Computed values

Q: What does r2SCAN0 give for CdSiP₂ chalcopyrite (remark: without LO-TO splitting)?
A: The ω_max(Γ) is 499 cm⁻¹.

Q: What does optB86b-vdW give for BaMnO₃ (space group P6₃mc) (remark: without LO-TO splitting)?
A: The ω_max(Γ) is 654 cm⁻¹.
Experiment gives it a highest zone-centre phonon of 660 cm⁻¹ (single crystal, 295 K, Raman).

Task: estimate the BLYP result for Ti₃GeC₂ (space group P6₃/mmc) (remark: without LO-TO splitting).
Answer: ω_max(Γ) 628 cm⁻¹
Measurements on it find a highest zone-centre phonon of 664 cm⁻¹ (highest Raman-active mode, A1g, Raman spectroscopy).

Q: What does PBE0 give for double perovskite Ba₂MgWO₆ (space group Fm3̄m) (remark: without LO-TO splitting)?
A: The ω_max(Γ) is 833 cm⁻¹.
Measurements on it find a highest zone-centre phonon of 817 cm⁻¹ (ordered perovskite, nu1 mode of WO6 octahedron, Raman).